Simulation summary

ZrFe6Ge6 (P6/mmm); r²SCAN; maximum on-site magnetic moment 2.54 μB; saturation magnetisation μ_0M_s 0.00 T; abs(P(EF)) 0.00 %; energy change from FM to the most stable non-FM ordering -33 meV per magnetic atom; vs observed: ordered moment 1.96 μB (for Fe, 2 K, powder neutron diffraction)